With DFT-LDA, we obtain for CdHgZnSe₃ in Imm2 an energy of formation of -0.45 eV/atom. With SevenNet-0 (machine-learned potential), we obtain for Sc₂AlN₃ in P-3m1 a volume of 10.4 Å³/atom. Calculations on ordered Sn₀.₆₂₅Ge₀.₃₇₅O in Cm (at 1.5 GPa) with r²SCAN+rVV10 yield a calculated band gap of 1.53 eV. When Fe0.5Ni0.5 (alloy, Fm-3m) is measured, the saturation moment per atom is 1.69 μB (experimental value quoted from Swartzendruber et al.). Calculations on NiFe in Pm-3m with DFT-LDA yield a net moment of 1.71 μB/atom. In experiments on BP (F-43m), the refractive index is 3.1 (at 589 nm). In experiments on BP (zinc-blende, F-43m), the electronic permittivity is 8.2. With DFT (PBEsol), we obtain for wurtzite BP a lowest optical phonon at the zone centre (negative if imaginary) of 209.6 cm⁻¹, a mean electronic relative permittivity of 9.289, a long-wavelength refractive index (mean over directions) of 3.048 and a birefringence (extraordinary less ordinary index) of 0.083. Calculations on ordered Cd₀.₅Zn₀.₅S₀.₅Se₀.₅ in P3m1 (-1.5% biaxial strain in the (0001) plane) with DFT (PBEsol) yield a volume of 23.4 Å³/atom. With DFT (r2SCAN), we obtain for CoPdPAs in Pmm2 a volume of 14.5 Å³/atom. Calculations on ordered Hf₀.₅Zr₀.₅S₂ in P-3m1 (-2.4% uniaxial strain along [1-100]) with PBE+D3(BJ) yield a hole mass (harmonic mean over directions) of 0.569 m_e, an energy relative to the unstrained cell of 5.501 meV/atom and a uniaxial stress, positive in tension of -3.322 GPa. Calculations on TiSiC₂ in P6₃mc (at 8 GPa) with DFT (PBEsol) yield a calculated band gap of 0.95 eV. Calculations on Sn₃MgO₄ in P4mm with PBE0@PBE yield a calculated band gap of 2.56 eV. With DFT (PBE), we obtain for HfHgGa in P-6m2 (on the lattice of HfAuGa) a calculated band gap of 0.00 eV. With PET-OMat-S (machine-learned potential), we obtain for a nanosheet of ordered GeTe₀.₅Se₀.₅ (-1% uniaxial strain along a shortest lattice vector) an energy relative to the unstrained cell of 0.268 meV/atom and a uniaxial stress, positive in tension of -0.217 N/m. Calculations on ZrAgZnC2 in I-4m2 with PET-OMAD-S (machine-learned potential) (remark: without LO-TO splitting) yield a top optical phonon of 647 cm-1. Calculations on ordered Sn₀.₅Ge₀.₅Pb₂ in P3m1 with PET-MAD-S 1.6 (machine-learned potential) yield a shear modulus (Hill average) of 14.49 GPa, a Young's modulus (Hill average) of 38.51 GPa, an elastic constant C11 of 60.24 GPa, an elastic constant C12 of 28.54 GPa, an elastic constant C13 of 24.39 GPa and an elastic constant C33 of 63.13 GPa. With DFT (r2SCAN), we obtain for In₂GaP₃ in Imm2 (remark: without LO-TO splitting) a top optical phonon of 365 cm-1. Calculations on ordered Hf₀.₅Ti₀.₅IrSi₂ in Pm (-2% uniaxial strain along [010]) with DFT (r2SCAN) yield a calculated band gap of 0.00 eV. With DFT (PBEsol), we obtain for ordered W₀.₅Mo₀.₅O₃ in P4/nmm (+0.5% biaxial strain in the (110) plane) a lattice constant a of 5.301 Å, a lattice constant c of 8.018 Å, a density of 5.540 g/cm³, a mean distance to the nearest neighbour of 1.808 Å, a shortest distance from W to its first shell of neighbours of 1.737 Å and a longest distance from W to its first shell of neighbours of 1.914 Å. Calculations on Ag₄CuAuIn₂ in Pmm2 with DFT (PBE) yield a lowest optical phonon at the zone centre (negative if imaginary) of 53.00 cm⁻¹. With HSE06@PBE, we obtain for Zn₆SSe₅ in Cm a calculated band gap of 2.39 eV. Calculations on TiWO₅ in Pmn2₁ (+0.8% biaxial strain in the (001) plane) with DFT (PBE) yield a volume of 13.7 Å³/atom. With DFT (PBE), we obtain for ScVSi₂ in Pmn2₁ (+2% biaxial strain in the (001) plane, other dimensions held) a mean distance to the nearest neighbour of 2.518 Å, a shortest distance from Si to its first shell of neighbours of 2.430 Å and a longest distance from Si to its first shell of neighbours of 3.027 Å. With DFT (PBEsol), we obtain for Mg4VN4 in P-43m a lattice constant a of 4.777 Å, a density of 3.111 g/cm³, a mean distance to the nearest neighbour of 2.044 Å, a shortest distance from N to its first shell of neighbours of 1.993 Å and a longest distance from N to its first shell of neighbours of 2.144 Å. With DFT (PBEsol), we obtain for Al₃Nb₃As₈ in P-6 an energy of formation of 0.04 eV/atom. With WC, we obtain for a nanosheet of ordered HfTe₀.₅Se₀.₅S (+1% biaxial strain in its plane) an ionization energy of 5.64 eV. With PET-MAD-S 1.6 (machine-learned potential), we obtain for Pb4SnS3Te2 in I4mm (+1% uniaxial strain along [110]) an energy relative to the unstrained cell of 0.897 meV/atom and a uniaxial stress, positive in tension of 0.978 GPa. Experimentally, unstrained ZnTe (cubic, F-43m) has a band gap of 2.26 eV (300 K). With HSE06@PBE, we obtain for ZnTe (+2.25% biaxial strain in the (001) plane, other dimensions held) a calculated smallest direct gap of 1.898 eV. Calculations on ordered Sn₁.₅GeSi₀.₅N₄ in Pm (-1% biaxial strain in the (001) plane) with PET-OMat-S (machine-learned potential) yield an energy relative to the unstrained cell of 2.096 meV/atom and a mean in-plane stress, positive in tension of -2.349 GPa. Calculations on W₂MoReS₈ in Pmm2 with r²SCAN+rVV10 yield a density of 6.943 g/cm³, a mean distance to the nearest neighbour of 2.396 Å, a lattice constant a of 3.168 Å, a lattice constant b of 12.42 Å, a lattice constant c of 5.510 Å and a mean distance from the S site to its 3 nearest neighbours of 2.406 Å. As measured, Ni3Fe (Pm-3m) has an ordered moment of 2.75 μB (for Fe, neutron diffraction). Calculations on L12 Ni₃Fe with DFT (PBEsol) yield a density of states within about 0.2 eV of the Fermi level of 0.745 states/eV per atom, a mean Fermi velocity of 3.262 10⁵ m/s, a spin polarisation near the Fermi level of -59.06 % and a largest spin moment on one atom of 2.914 μB. Experiment gives LiNbO3 (R-3c) a volume of 10.29 Å³/atom (diffraction). Calculations on paraelectric LiNbO₃ in R-3c with SevenNet-0+D3(BJ) (machine-learned potential) yield a volume of 10.9 Å³/atom. Calculations on GaAlO3 in R-3 with DFT (r2SCAN) (remark: doubtful: it includes the strain energy of another functional's geometry) yield an energy of formation of -2.73 eV/atom. Calculations on Co₂NiGe₂Si in P3m1 with DFT (PBE) yield a density of states within about 0.2 eV of the Fermi level of 0.550 states/eV per atom.